At the hybrid DFT (HSE06) level, Sr2SbBr (space group R-3m) shows a computed electronic band gap of 1.61 eV.
At the DD-RSH-CAM with spin-orbit coupling level, magnesium cadmium sulfide (Mg3CdS4) (space group P-43m, No. 215) shows a computed electronic band gap of 4.72 eV.
At the DD-r2SCANH with spin-orbit coupling level, AsNbO5 (space group Cc, No. 9) shows a computed electronic band gap of 6.21 eV.
According to hybrid DFT (HSE06), CrPS2Se2 (space group C2/m, No. 12) has a computed electronic band gap of 1.46 eV.
At the DFT (r2SCAN) level, the Mn-Fe-Co compound Mn6FeCo (space group P4/mmm, No. 123) shows a computed electronic band gap of 0.00 eV.
At the hybrid DFT (HSE06) level, barium lutetium bismuth oxide (Ba2LuBiO6) (space group R-3, No. 148) shows a computed electronic band gap of 3.38 eV.
At the hybrid DFT (HSE06) level, CaGeSe2 (space group Pm) shows a computed electronic band gap of 1.13 eV.
At the DFT (r2SCAN) level, cobalt sulfarsenide (CoAsS) (space group Pmn21, No. 31) shows a computed electronic band gap of 0.09 eV. In experiments on CoAsS (cobaltite, Pca21), the band gap is 0.6 eV (298 K).
At the DD-r2SCANH level, lithium terbium phosphide (Li3TbP2) (space group P-3m1, No. 164) (remark: 4f levels left out) shows a computed electronic band gap of 0.88 eV.
According to hybrid DFT (HSE06), ScIn2S4 (space group Imma) has a computed electronic band gap of 0.00 eV.
At the hybrid DFT (HSE06) level, zinc beryllium oxide (ZnBeO2) (space group Pna21, No. 33) shows a computed electronic band gap of 4.71 eV.
At the PBE0 level, thulium bismuth oxide (TmBiO3) (space group R3c, No. 161) (remark: 4f levels left out) shows a computed electronic band gap of 5.14 eV.
According to hybrid DFT (HSE06), barium copper thorium sulfide (Ba2Cu2ThS5) (space group C2/m, No. 12) has a computed electronic band gap of 1.66 eV. In the lab, it shows a band gap of 1.86 eV (single crystal, single-crystal optical measurement).
At the hybrid DFT (HSE06) level, magnesium zinc oxide (MgZn3O4) (space group R3m, No. 160) shows a computed electronic band gap of 2.81 eV. In experiments on MgZn3O4 (alloy, P63mc), the band gap is 3.83 eV (film, optical absorption).
At the DD-r2SCANH with spin-orbit coupling level, K2BeSe2 (space group Ibam) shows a computed electronic band gap of 4.74 eV.
At the DFT (r2SCAN) level, the Sc-Ga-Sn compound Sc4Ga3Sn (space group Imm2, No. 44) shows a computed electronic band gap of 0.00 eV.